Crystal, Space group, Case, observed, Functional, Calculated band gap [eV]
LiFeAs, -, "(100) film, about 8 Å thick, with Ag for the outermost Li", -, PBE, 0.0
SnBeS₂, No. 8, "atomically thin sheet, N = 3 layers", -, r²SCAN+D3(BJ), 1.7
greenockite (CdS), -, "(112̄0) slab, 8.2 Å thick layer", "bulk CdS (wurtzite, P63mc): band gap 2.45 eV (direct)", HSE06@PBE, 2.8
CdSnI2Br2, C2/m, -, -, rev-vdW-DF2, 1.7
rock salt AgBr, No. 225, "(0 0 1) slab, 14.6 Å thick layer", "bulk AgBr (Fm-3m): band gap 2.5 eV (powder, UV-vis diffuse reflectance)", HSE06@PBE, 2.1
rosiaite-type PbSb₂O₆, -, -, "band gap 3.54 eV (powder, UV-vis diffuse reflectance)", HSE06@PBE, 3.1
Y₂O₂Se, No. 164, -, -, PBE0@PBE, 4.0
Fe3Co2, -, "(0001) film, about 8 Å thick ({111} on the underlying cubic axes)", -, r2SCAN, 0.0
LiZn, No. 221, "(1 1 0) slab, 6.4 Å thick layer", -, PBEsol, 0.0
BiSb3Te2Se4, -, sheet, -, PBEsol, 0.4
Al₅AsP₄, No. 8, -, -, PBEsol, 1.2
CaHfO2F2, R3m, -, -, PBE, 4.6
In2BrCl, Pm, -, -, HSE06@PBE, 1.5
SnGe, No. 166, "(112̄0) slab, hydrogen-terminated film, 6.6 Å thick", -, PBEsol, 0.8
hcp Al, No. 194, "(101̄0) slab, 12.3 Å thick layer", "bulk Al (Fm-3m): band gap 0 eV (a metal, no gap)", revPBE+D3(BJ), 0.0
LaPt₂Si₂, No. 129, "(1 1 0) slab, 6.4 Å thick layer", "bulk LaPt2Si2 (CaBe2Ge2 type, P4/nmm): band gap 0 eV (a metal, no gap)", r2SCAN, 0.0